Calculated properties

| Formula | Space group | Case | Theory | Remark | Result | lab value |
|---|---|---|---|---|---|---|
| ordered AlGaS2.5Se0.5 | C2 | +1.5% isotropic strain within the (001) plane | HSE | - | longest distance from Se to its first shell of neighbours 2.576 Å; strain normal to the (001) plane -0.944 % | - |
| KV2Br6 | P-31m | spins antiparallel between neighbouring (0001) planes | SOGGA | doubtful: it includes the strain energy of another functional's geometry | energy relative to the ferromagnetic start 1.65 meV per V atom | - |
| KTlZn2As2 | P-3m1 | fixed KTlZn2P2 cell | r²SCAN | - | calculated smallest direct gap 1.244 eV | - |
| InAl4N2As3 | I-4m2 | - | SCAN | - | density of states within about 0.2 eV of the Fermi level 0.106 states/eV per atom | - |
| Ba4YSbS8 | Cmmm | - | r²SCAN | - | volume 29 Å³/atom | - |
| MgAl2Nb6C3 | Cc | - | r²SCAN | - | formation energy -0.5 eV/atom | - |
| CaAu2Al | P6_3/mmc | fixed CaCu2Al cell | r²SCAN | - | mean distance to the nearest neighbour 2.663 Å; mean distance from the Au site to its 10 nearest neighbours 2.856 Å | - |
| CePd2Zn3 | P6/mmm | - | GGA-PBEsol | - | density of states within about 0.2 eV of the Fermi level 1.650 states/eV per atom; spin polarisation near the Fermi level 55.17 %; largest spin moment on one atom 0.668 μB | - |
| Mo3S4Se2 | P3m1 | - | LDA | - | calculated band gap 0.7 eV | - |
| CO2 | P4_2/mnm | at 2 GPa | r2SCAN+rVV10 | - | lowest optical phonon at the zone centre (negative if imaginary) 133.3 cm⁻¹ | - |
| Ba2Ag2ZnO2S2 | I4/mmm | - | TASK | - | hole mass (harmonic mean over directions) 0.766 m_e | - |
| Al6Pd5Ni | Immm | - | GGA-PBEsol | - | formation energy -0.8 eV/atom | - |
| Pb4GeS2Se3 | R3m | - | r²SCAN | - | density 7.386 g/cm³; mean distance to the nearest neighbour 2.909 Å; lattice constant a 4.221 Å; lattice constant c 52.56 Å; mean distance from the Ge site to its 6 nearest neighbours 2.857 Å | - |
| LiPd2Zn | Fm-3m | - | rMS-RPBEl | - | formation energy -0.6 eV/atom | - |
| Nb2VW3 | P4/mmm | - | MACE-MPA-0 (machine-learned potential) | - | formation energy 0.0 eV/atom | - |
| RbMgLiTe2 | I-4m2 | - | HSE | - | calculated band gap 3.1 eV | - |
| V2CrIr2CuGa2 | P-4m2 | fixed Ti2CrIr2CuGa2 cell | PBEsol+DMFT | - | calculated band gap 0.0 eV | - |
| Ga4BP5 | R3m | - | r²SCAN | - | formation energy -0.4 eV/atom | - |
| CTAS (Ca3Al3Si2TaO14) | - | - | GGA-PBEsol | - | static dielectric constant 17 | static permittivity 15.3 (along c, 295 K, free) |
| HfSeI2 | R3m | - | HSE | - | formation energy -0.6 eV/atom | - |
| C14H9I | Pnma | - | r2SCAN+D3(BJ) | - | volume 11 Å³/atom | volume 11.48 Å³/atom (293 K, diffraction) |
| Ni7PtSn8 | P-3m1 | -2.25% uniaxial deformation along [1-100], cell otherwise fixed | HISS | - | density of states within about 0.4 eV of the Fermi level 0.320 states/eV per atom; energy relative to the unstrained cell 5.356 meV/atom; uniaxial stress, positive in tension -4.549 GPa | - |
| CuAl | R-3m | - | r²SCAN | - | density 5.646 g/cm³; mean distance to the nearest neighbour 2.587 Å; lattice constant a 2.740 Å; lattice constant c 12.28 Å; shortest distance from Cu to another atom 2.587 Å | CuAl (η, C2/m): density 5.31 g/cm³ |
| C18H10Cl2O2Se2 | P-1 | - | HSE06+D3 | - | calculated smallest direct gap 1.933 eV | - |
| YCoOsGe2 | I-4m2 | - | MACE-MPA-0 (machine-learned potential) | without LO-TO splitting | highest zone-center phonon 257 cm-1 | - |
| ordered ScBiTe0.5Se0.5 | P4mm | -1% isotropic strain within the (100) plane | GGA-PBEsol | - | volume 25 Å³/atom | - |
| KHf2Cl6 | P-31m | - | LDA | - | lowest optical phonon at the zone centre (negative if imaginary) -103.7 cm⁻¹ | - |
| NiSbO2 | C222_1 | without spin polarization | LDA | - | density of states within about 0.4 eV of the Fermi level 0.726 states/eV per atom | - |
| CaLa3Pt2Si2 | Cm | - | PET-MAD-S 1.6 (machine-learned potential) | - | bulk modulus 64 GPa | - |
| ordered V2Al0.5Ga0.5 | Cmmm | - | OFR2 | - | density of states within about 0.2 eV of the Fermi level 0.888 states/eV per atom | - |
| Co2Ag3Al3 | P4/mmm | at 10 GPa | PBEsol+SOC | - | density of states within about 0.2 eV of the Fermi level 0.457 states/eV per atom; largest spin moment on one atom 0.406 μB; largest orbital moment on one atom, in size 0.020 μB | - |
| ordered NiSi0.5Ge0.5 | Fm-3m | at 12 GPa | GGA-PBEsol | - | volume 11 Å³/atom | - |